Simulation summary

wurtzite InAs [#186], Cr atom occupying an In lattice site, on 1 of 18 sublattice sites by HISS (remark: doubtful) => computed largest eigenvalue gap in the neighborhood of the Fermi level 0.595 eV, computed occupied-unoccupied gap 0.595 eV [observed: InAs (wurtzite, P63mc): band gap 0.44 eV (nanostructure, 300 K, polarized photocurrent spectroscopy)]